Computed values

When SiO2 (rutile (stishovite), P42/mnm) is measured, the highest zone-centre phonon is 967 cm⁻¹ (Raman scattering). DFT-r2SCAN gives silicon(IV) oxide (SiO$_{2}$) (space group P2$_{1}$) (remark: without LO-TO splitting) a top zone-centre optical mode of 1259 1/cm.